Formula, Symmetry, System, expt., Method, Remark, Result
1T-niobium ditelluride, P-3m1, 2 GPa, -, BEEF-vdW, -, lowest optical-branch frequency at the BZ center (negative for an imaginary mode) 107.7 cm-1
ZrTiTa4Mo6, C2/m, 7.5 GPa, -, r2SCAN+SOC, -, atomic volume 16 Å³/atom
WMoTiC3, P-6, -, -, r2SCAN+rVV10, -, DOS near E_F (about ±0.2 eV) 0.686 states/eV per atom
Sb2Se2Te, R-3m, under +4.5% shear between [11-20] and [0001], -, rVV10, -, strain-induced change in total energy 5.161 meV per atom; shear stress 1.187 GPa
ZrTiCuIn, P4mm, -, -, PBEsol, -, B_0 118 GPa
Au2Al2Se3Te, C2, -, -, r2SCAN+D3(BJ), without LO-TO splitting, highest phonon wavenumber at q = 0 (without LO–TO splitting) 371 cm-1
Ti6IrBi, Pm-3, -, -, HSE06, -, computed VBM–CBM gap 0.0 eV
Sr3BAsO3, P63/mmc, -, -, PBEsol, -, conduction-band effective mass 0.25 m_e
HZnOF, Pnma, -, -, PBEsol, -, lowest optical-branch frequency at the BZ center (negative for an imaginary mode) 64.34 cm-1
TiAgZnIn, P4mm, -, -, PBEsol, without LO-TO splitting, highest phonon wavenumber at q = 0 (without LO–TO splitting) 229 cm-1
Ba3SrO4, Cmmm, -, -, SOGGA, without LO-TO splitting, highest phonon wavenumber at q = 0 (without LO–TO splitting) 408 cm-1
Mg4ZnO5, I4/m, biaxially strained by +1% in the (100) plane, -, r2SCAN, -, "directionally averaged lattice thermal conductivity κ_L at 300 K 17.47 W/mK; basal-plane (⊥ c) lattice thermal conductivity at T = 300 K 17.59 W/mK; lattice contribution to the c-axis thermal conductivity at 300 K 17.24 W/mK; isotopically pure lattice thermal conductivity κ_pure at 300 K, averaged over x, y and z 17.98 W/mK"
BaSr3Ni4Si4, I4mm, biaxially strained by +2.25% in the (100) plane, -, PBEsol, -, DOS near E_F (about ±0.4 eV) 0.699 states/eV per atom; mean in-plane stress σ_∥ (positive = tensile) 1.261 GPa
SrFeOsO6, P312, -, -, r2SCAN, -, crystal density 6.066 g/cm³; ⟨d_NN⟩ 1.940 Å; lattice constant a 5.078 Å; lattice constant c 5.267 Å; average distance between Os and its 6 nearest neighbours 1.910 Å
Y3AsS2, P-3m1, -, -, HSE06, -, DOS near E_F (about ±0.2 eV) 0.311 states/eV per atom
GaAlP2, R3m, -, -, HSE06, doubtful: it includes the strain energy of another functional's geometry, ΔE relative to P-4m2 -1.00 meV per atom
LiTaO3, P-1, -, "LiTaO3 (R3c): refractive index 2.176 (single crystal, n0)", HSE06+BSE, -, lowest direct exciton binding energy 1.142 eV; lowest optically allowed excitonic transition energy 4.838 eV; RI at 589 nm (incl. excitons) 2.062
K4Ta3NbO12, Im-3m, -, -, SevenNet-0 (machine-learned potential), without LO-TO splitting, highest phonon wavenumber at q = 0 (without LO–TO splitting) 847 cm-1
In2MnZnF6, Fm-3m, "under biaxial strain of +2% in the (110) plane, other dimensions fixed", -, r2SCAN+rVV10, -, largest single-site spin moment (m_max) 4.442 Bohr magnetons; strain-induced change in total energy 6.121 meV per atom; mean in-plane stress σ_∥ (positive = tensile) 3.225 GPa
Sn2GeSe3, P3m1, biaxially strained by +0.8% in the (11-20) plane, -, LDA, -, atomic volume 25 Å³/atom
Li2PdO2, Immm, -, volume 10.41 Å³/atom (diffraction), r2SCAN, -, atomic volume 10 Å³/atom
Fr2CuAgTiS4, C222, -, -, HSE06, -, computed VBM–CBM gap 2.5 eV
Cd8S3SeTe4, P3m1, -, -, PET-OMat-S (machine-learned potential), -, B_0 41 GPa
GaAl3As2Bi2, P3m1, lattice fixed to that of GaAl3As2Sb2, -, HSE06, -, lowest optical-branch frequency at the BZ center (negative for an imaginary mode) 30.73 cm-1
CaAu2P, Cm, -, -, PET-OMat-S (machine-learned potential), without LO-TO splitting, highest phonon wavenumber at q = 0 (without LO–TO splitting) 330 cm-1
In3Al3NP5, P3m1, +0.5% uniaxial strain along [1-100], -, r2SCANh, -, computed minimum vertical band gap 0.370 eV; strain-induced change in total energy 0.232 meV per atom; uniaxial stress (tension positive) 0.666 GPa
Ca2Cd3Se4Te, Cm, under uniaxial strain of +1.5% in the [100] direction, -, CAM-B3LYP, -, computed minimum vertical band gap 4.366 eV
Be2TeO, Cm, -, -, HLE17, -, hole effective mass (harmonic mean over directions) 0.763 m_e
Mg3HgS3Te, Pmm2, -, -, PBEsol, -, lowest optical-branch frequency at the BZ center (negative for an imaginary mode) 23.44 cm-1
Mg3ZrCu4, Im-3m, -, -, MS-PBEl, -, DOS near E_F (about ±0.2 eV) 0.800 states/eV per atom
Sc2InAlN4, R-3m, +1.5% biaxial strain in the (0001) plane, -, r2SCAN, -, "lowest optical-branch frequency at the BZ center (negative for an imaginary mode) 117.7 cm-1; directionally averaged lattice thermal conductivity κ_L at 300 K 6.276 W/mK; basal-plane (⊥ c) lattice thermal conductivity at T = 300 K 6.982 W/mK; lattice contribution to the c-axis thermal conductivity at 300 K 4.865 W/mK; isotopically pure lattice thermal conductivity κ_pure at 300 K, averaged over x, y and z 6.279 W/mK"
VZrTa2Ge2, I4mm, -, -, r2SCAN+SOC, -, DOS near E_F (about ±0.2 eV) 0.442 states/eV per atom